Benchmark for C11H8N2 (P-1)

Volume: calculated: r2SCAN+rVV10 9.86 Å³/atom | measured: 10.83 Å³/atom (296 K, diffraction)